DFT results

[LDA] InGaSb2 (space group P3m1): average volume per atom = 30.7 Å³/atom
[HSE06@PBE] Li4C2PN3 (space group Amm2), uniaxially strained by -1.2% along [001]: calculated smallest direct gap = 2.911 eV
[optB88-vdW] Mg3Au (space group P6_3/mmc): average volume per atom = 20.6 Å³/atom [measured: volume = 19.72 Å³/atom (diffraction)]
[GFN1-xTB (tight binding)] TiO2 (space group P3121), +1.2% biaxial strain in the (0001) plane: average volume per atom = 17.2 Å³/atom [measured: unstrained TiO2 (P42/mnm): volume = 10.40 Å³/atom (diffraction)]
[PBEsol] In6AlP3Sb4 (space group R3m), P = 1.5 GPa (remark: without LO-TO splitting): top zone-centre optical mode = 326 cm-1
[PBEsol] GaAlP2 (space group P-4m2), ε_biax = -2.4% in the (100) plane, all other strains zero: hole effective mass (harmonic mean over directions) = 0.287 m₀, strain energy Es = 16.37 meV atom⁻¹, direction-averaged in-plane stress σip (positive for tension) = -5.521 GPa
[PBEsol] HfZrO4 (hafnium zirconate) (space group P2_1/m): lattice parameter a = 6.286 angstrom, length of lattice vector b = 3.576 angstrom, cell length c = 6.288 angstrom, ρ_calc = 8.380 g cm⁻³, average nearest-neighbour interatomic distance = 2.066 angstrom, lattice angle β of the conventional cell = 110.7 deg
[PBE] Pb2HgSeTe2 (space group P3m1) (remark: doubtful: it includes the strain energy of another functional's geometry): formation energy = -0.24 eV/atom
[LDA] AgPd2AuSn2 (space group P3m1): density of states within about 0.2 eV of the Fermi energy = 0.333 states/eV per atom
[PBEsol] BaMnO3 (barium manganese trioxide) (space group P6_3mc): average volume per atom = 13.4 Å³/atom [measured: BaMnO3 (P63/mmc): volume = 13.03 Å³/atom (diffraction)]
[PET-OMAD-S (machine-learned potential)] YSc6InN8 (space group Cmmm), +3% equibiaxial strain in (001): strain energy Es = 26.96 meV atom⁻¹, direction-averaged in-plane stress σip (positive for tension) = 11.81 GPa
[SCAN] B2 FeRh (space group Pm-3m): net spin moment = 2.19 μB per atom [measured: saturation moment per atom = 1.85 μB (CsCl-type, polycrystal, 52.0 at.% Rh; high-temperature ferromagnetic phase, extrapolated to 0 K, magnetization)]
[rev-vdW-DF2] TaSe2 (tantalum(IV) selenide), free-standing 2D crystal, in the unit cell of MoSe2: work function φ = 5.34 eV
[LDA] Pd2TiNiGe2 (space group P-6m2): density of states within about 0.2 eV of the Fermi energy = 0.698 states/eV per atom
[PBEsol] Cu3Se2 (space group P-42_1m), [001], [110] shear strain component = +2.25%: density of states within about 0.2 eV of the Fermi energy = 0.798 states/eV per atom, strain energy Es = 0.406 meV atom⁻¹
[EAM (force field)] Co2Pt3PdNi2 (space group Pmm2), -2% equibiaxial strain in (100): average volume per atom = 12.6 Å³/atom
[PBEsol] V2SnSiO8 (space group Imm2), in the unit cell of SnSiGe2O8: largest local spin magnetic moment μ_spin = 1.065 μ_B
[r²SCAN] PdNb2Te6, free-standing 2D crystal: average nearest-neighbour interatomic distance = 2.722 angstrom, vertical height h between the lowest and highest atoms = 4.234 angstrom, lattice parameter a = 3.597 angstrom, length of lattice vector b = 20.28 angstrom, mean distance between the tellurium site and the 3 closest atoms = 2.802 angstrom
[PBEsol] WS3 (tungsten trisulphide) (space group Pm-3m): formation energy = -0.02 eV/atom
[PBEsol] BaPbHf2O6 (space group P4/mmm): me* = 0.65 m₀
[PBE+D4] Ga2PAs (space group P-4m2), in the unit cell of Al2PAs: elastic stiffness c33 = 119.0 GPa, elastic stiffness c44 = 60.70 GPa, Poisson's ratio (Voigt–Reuss–Hill average) = 0.240, longitudinal sound velocity vl (polycrystalline) = 5.413 km s⁻¹, transverse sound velocity vt of the polycrystalline aggregate = 3.167 km s⁻¹, Debye temperature ΘD from the average sound velocity = 376.3 K
[LDA] YTaBr2Cl6 (space group P1), +1% uniaxial strain along [001] (remark: doubtful): hole effective mass (harmonic mean over directions) = 2.250 m₀
[LDA] SnZnO2 (space group P4mm), at 1 GPa: calculated VBM–CBM gap = 0.79 eV
[PBEsol] Sn3Hf3N8 (space group Imm2): average volume per atom = 13.2 Å³/atom